DFT results

When Sc2O3 (Ia-3) is measured, the Poisson's ratio is 0.288 (polycrystal, 99.8% dense, ultrasonic pulse-echo), the longitudinal speed of sound is 8.8 km/s (at room temperature, by ultrasonic pulse-echo, on a polycrystal) and the transverse speed of sound is 4.8 km/s (at room temperature, by ultrasonic pulse-echo, on a polycrystal). Sc2O3 (space group R-3c) was studied in MACE-MPA-0 (machine-learned potential), where its C44 equals 84.85 GPa, its ν_VRH equals 0.282, its speed of sound (longitudinal, polycrystalline) equals 8.461 km s⁻¹, its polycrystalline shear wave velocity equals 4.662 km s⁻¹ and its elastic Debye temperature θ_D equals 676.5 K.

Within PET-OMat-S (machine-learned potential), V3Mo (space group Cmcm) (remark: without LO-TO splitting) is found to have a highest-frequency Γ mode without LO–TO splitting of 286 cm-1.

Au2Ag2Sn (space group C2/c) was studied in v2-sregTM, where its near-Fermi-level density of states (DOS, window half-width ≈ 0.4 eV) equals 0.272 states/eV per atom.

A freestanding sheet of Hf2Se4Te2Ti (space group C2/m) (thickness of 2 layers) was studied in rev-vdW-DF2 (remark: doubtful), where its WF equals 5.15 eV.

Within GGA-PBEsol, InY2Zn (space group P4/mmm) is found to have a near-Fermi-level density of states (DOS, window half-width ≈ 0.2 eV) of 0.735 states/eV per atom, a mean Fermi velocity ⟨v_F⟩ of 3.158 10⁵ m/s, a Voigt–Reuss–Hill shear modulus of 36.34 GPa, an E_VRH of 92.29 GPa, a C11 of 93.73 GPa and a C12 of 50.50 GPa.

Mo_Ta in GeKS5Ta (space group P-1) (1 of 6 replaced) was studied in r2SCAN+rVV10, where its net spin magnetic moment per cell equals 1 μ_B and its maximum atom-resolved spin moment equals 0.612 μ_B.

The (110) surface of Y3NbRu4 (space group P4/mmm) (6.9 Å film) was studied in r²SCAN, where its WF equals 3.88 eV.

Neutral V_Mo (site 3 of 4) in C3Mo4 (space group R3m) (Mo-rich limit, 28-atom supercell) was studied in PET-OMAD-S (machine-learned potential), where its defect formation energy equals 2.70 eV.

Ga_B in orthorhombic ruthenium diboride (1 of 16 replaced) was studied in GGA-PBEsol, where its ΔE_sub equals 2.31 eV.

Within r²SCAN, MnNi3Sc2 (space group P6_3/mmc) is found to have a net spin moment of 0.60 Bohr magnetons per atom.

ordered PbSe0.5Te0.5 (space group Imma) was studied in r²SCAN, where its lattice parameter along the a axis equals 9.003 angstrom, its b equals 12.73 angstrom and its c-axis length equals 8.997 angstrom.

A neutral Sb-on-Al antisite (site 2 of 3) in In2Ga2Al3Sb7 (space group P1) (28-atom cell, from the pure elements) was studied in GGA-PBEsol, where its defect formation energy equals 1.60 eV.